{"formula": "RhTe", "sg": "P63/mmc", "measured": "a = 3.99, c = 5.66 Å (NiAs type, X-ray diffraction)", "xc": "PBEsol", "lattice constant a [Å]": 4.010, "lattice constant c [Å]": 5.592, "density [g/cm³]": 9.829, "mean distance to the nearest neighbour [Å]": 2.705, "shortest distance from Rh to another atom [Å]": 2.705}
{"formula": "Cr3 Si1", "sg": "Pm-3n, No. 223", "xc": "PBEsol", "density of states within about 0.2 eV of the Fermi level [states/eV per atom]": 0.715}
{"formula": "C16 Zr2Ni", "sg": "I4/mcm", "measured": "volume 18.32 Å³/atom (diffraction)", "xc": "PBEsol", "volume [Å³/atom]": 17.7}
{"formula": "B4 Fe2 Mo1", "sg": "Immm, No. 71", "xc": "WC", "density of states within about 0.2 eV of the Fermi level [states/eV per atom]": 0.549, "spin polarisation near the Fermi level [%]": -64.45, "largest spin moment on one atom [μB]": 0.744}
{"formula": "Cr2 S4 Ti1", "sg": "C2/m, No. 12", "case": "-2% uniaxial strain along [001]", "xc": "PBEsol", "longest distance from S to its first shell of neighbours [Å]": 2.453, "mean transverse strain [%]": 0.531}
{"formula": "CaCl2-type CaBr2", "sg": "Pnnm", "xc": "PBE", "remark": "doubtful", "hole mass (harmonic mean over directions) [m_e]": 0.907}
{"formula": "Li2 O6 Sb1 Ta1", "sg": "R-3, No. 148", "xc": "PBE", "elastic constant C13 [GPa]": 102.4, "elastic constant C33 [GPa]": 264.3, "elastic constant C44 [GPa]": 118.8, "Poisson's ratio (Hill average)": 0.220, "longitudinal speed of sound in a polycrystal [km/s]": 6.687, "transverse speed of sound in a polycrystal [km/s]": 4.008}
{"formula": "wurtzite SiGe", "sg": "P6_3mc, No. 186", "case": "-0.75% uniaxial strain along [1-100]", "measured": "Si0.5Ge0.5 (diamond-type random alloy, Fd-3m): highest zone-centre phonon 490 cm⁻¹ (film, 300 K, Raman scattering)", "xc": "PET-MAD-S 1.6 (machine-learned potential)", "remark": "without LO-TO splitting", "highest zone-center phonon frequency [cm-1]": 415}
{"formula": "MoReS4", "case": "sheet", "xc": "MS2", "density of states within about 0.2 eV of the Fermi level [states/eV per atom]": 0.600}
{"formula": "2H-SiC", "sg": "P63mc", "case": "+1% biaxial strain in the (0001) plane", "measured": "unstrained SiC (cubic, F-43m): smallest direct gap 6.0 eV (300 K)", "xc": "HSE06@PBE", "theoretical smallest direct gap [eV]": 4.926}
{"formula": "Hf2Zr2TiN5", "sg": "R-3m", "xc": "WC", "volume [Å³/atom]": 11.3}
{"formula": "S1 Se1 Zn2", "sg": "P-4m2, No. 115", "xc": "PBE", "shear modulus (Hill average) [GPa]": 30.02, "Young's modulus (Hill average) [GPa]": 77.83, "elastic constant C11 [GPa]": 112.1, "elastic constant C12 [GPa]": 28.70, "elastic constant C13 [GPa]": 50.80}
{"formula": "cubic CaZrO3", "xc": "rSCAN", "theoretical smallest direct gap [eV]": 4.185}
{"formula": "Nb1 Ru1", "sg": "P6_3/mmc, No. 194", "xc": "MACE-MPA-0 (machine-learned potential)", "formation energy [eV/atom]": 0.16}
{"formula": "Ba1 Ca1 Nb2 O6", "sg": "P4/mmm, No. 123", "case": "+1.8% shear strain between [001] and [110]", "xc": "PBEsol", "theoretical band gap [eV]": 0.00}
{"formula": "TaO2F", "sg": "P4/mmm", "xc": "PBEsol", "remark": "doubtful", "mean electron effective mass [m_e]": 0.50}